Task: estimate the PBEsol result for BeAl2Te4 (space group I-4).
Answer: direction-averaged hole mass m_h (harmonic mean) 0.298 m₀, modulus of rigidity (Hill average) 24.29 GPa, E_Hill 60.16 GPa, elastic constant C11 60.32 GPa and elastic constant C12 30.36 GPa

Q: What does HSEsol+SOC give for InGa2BAs2P2 (space group Cm)?
A: The volume per atom is 20 Å³ per atom.

Task: estimate the MACE-MPA-0 (machine-learned potential) result for Sc2Si3Ge (space group R-3m) (remark: doubtful: the cell is unstable against strain in DFT).
Answer: K_0 77 GPa

Q: What does MACE-MPA-0 (machine-learned potential) give for Al3BiSb2O6 (space group C2/m)?
A: The modulus of rigidity (Hill average) is 61.02 GPa, the E_Hill is 160.8 GPa, the highest Gamma-point phonon wavenumber of the calculated cell is 572.1 cm⁻¹, the mixing energy relative to AlBiO2 and AlSbO2 in the C2/m structure is 0.265 meV atom⁻¹, the Poisson's ratio ν_H in the Hill approximation is 0.317 and the longitudinal wave velocity of the polycrystalline aggregate is 5.916 km s⁻¹.

Task: estimate the HSE06 result for Ti2PdN (space group P63/mmc) (remark: doubtful: it includes the strain energy of another functional's geometry).
Answer: formation energy -1.3 eV atom⁻¹

Task: estimate the r2SCAN+D3(BJ)-ATM+SOC result for NbTaMo4 (space group Cmm2).
Answer: N(E) within ~0.2 eV of E_F 0.513 states/eV per atom

Task: estimate the r2SCAN result for Sc2InAlN4 (space group R-3m) (+1.5% biaxial strain in the (0001) plane).
Answer: volume per atom 11 Å³ per atom

Q: What does evGW0@r2SCAN give for CsRbLi3I5 (space group Cm)?
A: The calculated bandgap is 6.2 eV.

Task: estimate the PET-OMat-S (machine-learned potential) result for Ca2AuBi (space group Fm-3m) (-2.25% biaxial strain parallel to (001), zero out-of-plane strain) (remark: without LO-TO splitting).
Answer: highest Γ-point phonon frequency 179 cm⁻¹

Q: What does PET-MAD-S 1.6+D3(BJ) (machine-learned potential) give for Ba2SrCaO4 (space group P2/m) (remark: without LO-TO splitting)?
A: The highest Γ-point phonon frequency is 446 cm⁻¹.

Q: What does PBEsol give for KRbAg2O4 (space group Amm2)?
A: The modulus of rigidity (Hill average) is 13.78 GPa, the E_Hill is 36.06 GPa, the highest Gamma-point phonon wavenumber of the calculated cell is 589.8 cm⁻¹, the mixing energy relative to RbAgO2 and KAgO2 in the Cmcm structure is 4.533 meV atom⁻¹, the Poisson's ratio ν_H in the Hill approximation is 0.308 and the longitudinal wave velocity of the polycrystalline aggregate is 3.441 km s⁻¹.

Q: What does HSE06 give for Li2TlPO4 (space group I-42m) (-1% uniaxial strain along [100])?
A: The volume per atom is 13 Å³ per atom.

Task: estimate the HSE06 result for Zn3HgS3Se (space group Pm).
Answer: average distance from Zn to its 4 nearest neighbors 2.395 Å

Q: What does PBEsol give for tetragonal zirconium oxide?
A: The frequency of the lowest Γ-point optical mode (negative values denote imaginary frequencies) is 117.7 cm⁻¹, the directionally averaged lattice thermal conductivity κ_L at 300 K is 5.631 W m⁻¹ K⁻¹, the c-axis lattice thermal conductivity at 300 K is 4.426 W m⁻¹ K⁻¹ and the mean κ_lat of the monoisotopic crystal at T = 300 K is 5.652 W m⁻¹ K⁻¹.
Experiment gives it a thermal conductivity of 2.5 W/(m K) (tetragonal, ceramic, 293 K, Y2O3-stabilised (Y-TZP)).

Q: What does rSCAN give for dicopper tin trisulfide (Cu2SnS3) (space group Imm2) (under biaxial strain of -2% in the (001) plane)?
A: The N(E) within ~0.2 eV of E_F is 0.036 states/eV per atom.

Task: estimate the HSE06 result for In3Al2P2As3 (space group R3m) (remark: without LO-TO splitting).
Answer: highest Γ-point phonon frequency 438 cm⁻¹

Task: estimate the HSE06 result for Al3As2Sb (space group P3m1).
Answer: calculated smallest valence-to-conduction band gap at the same k-point 1.433 eV and direction-averaged hole mass m_h (harmonic mean) 0.250 m₀

Task: estimate the vdW-DF-cx result for HfSn2GeO8 (space group Cmm2).
Answer: calculated smallest valence-to-conduction band gap at the same k-point 1.919 eV

Q: What does r2SCAN+D3(BJ) give for Ti2CuAl3 (space group R-3m) (under biaxial strain of +1.5% in the (11-20) plane)?
A: The magnetic moment per atom is 0.3 μB per atom.

Q: What does SevenNet-l3i5 (machine-learned potential) give for Na3LuBr6 (space group R3)?
A: The volume per atom is 32 Å³ per atom.

Task: estimate the vdW-DF-cx result for Pt2Fe5Pd (space group I4/mmm).
Answer: calculated bandgap 0.0 eV

Task: estimate the r2SCAN+D3(BJ) result for TiPt2S2Se4 (space group P3m1) (external pressure of 2 GPa).
Answer: a 3.606 Å, c-axis lattice parameter 15.87 Å, crystallographic density D_x 7.604 g/cm^3, avg. NN distance r_NN 2.465 Å, shortest center-to-vertex distance in the Ti coordination polyhedron 2.436 Å and longest Ti–neighbour distance in the first coordination sphere 2.580 Å

Task: estimate the r2SCAN+rVV10 result for Mg2PtO4 (space group Imma).
Answer: volume per atom 11 Å³ per atom

Q: What does PBEsol give for GaAlN2 (space group Cm) (uniaxial strain ∥ [100]: +1.5%)?
A: The frequency of the lowest Γ-point optical mode (negative values denote imaginary frequencies) is 151.5 cm⁻¹, the average ε_∞ is 5.202 and the polarization-averaged long-wavelength refractive index is 2.281.
Measurements on Al0.5Ga0.5N (alloy, P63mc) find an electronic permittivity of 4.4 (film, in the basal plane, infrared ellipsometry).

Q: What does HSEsol give for MgVGe (space group P4/nmm) (external pressure of 4 GPa)?
A: The volume per atom is 16 Å³ per atom.

Task: estimate the r2SCAN result for Ba2Ni2Pt (space group P-3m1).
Answer: crystallographic density D_x 6.496 g/cm^3, avg. NN distance r_NN 2.595 Å, a 4.333 Å, c-axis lattice parameter 9.232 Å, average distance from Ni to its 6 nearest neighbors 2.539 Å and average distance from Pt to its 6 nearest neighbors 2.517 Å

Task: estimate the PET-OMAD-S (machine-learned potential) result for BaMgAu (space group P-6m2).
Answer: formation energy -0.4 eV atom⁻¹

Task: estimate the CAM-B3LYP result for PbSn3Se4 (space group Cmmm).
Answer: calculated smallest valence-to-conduction band gap at the same k-point 2.259 eV

Q: What does MACE-MPA-0 (machine-learned potential) give for Ni4AgIn (space group Cmmm)?
A: The volume per atom is 14 Å³ per atom.

Task: estimate the HSE06 result for LiCu3O2 (space group P2).
Answer: calculated bandgap 2.6 eV

Q: What does r2SCAN give for W2TaAl3 (space group Cmmm)?
A: The crystallographic density D_x is 11.16 g/cm^3, the avg. NN distance r_NN is 2.707 Å, the a is 4.318 Å, the length of lattice vector b is 10.14 Å, the c-axis lattice parameter is 4.278 Å and the ⟨d⟩ from the W site to its 12 NNs is 2.829 Å.

Q: What does r2SCAN+SOC give for PdZn3 (space group P63/mmc)?
A: The volume per atom is 14 Å³ per atom.